LiBa5Nb4O15 (R-3m): calculated and measured properties

Volume
- lab: 13.86 Å³/atom (298 K, diffraction)
- calculated, DFT-r2SCAN: 13.91 Å³/atom

Lattice constant a
- lab: 5.801 Å (298 K, diffraction)
- calculated, DFT-r2SCAN: 5.804 Å

Lattice constant c
- lab: 35.675 Å (298 K, diffraction)
- calculated, DFT-r2SCAN: 35.75 Å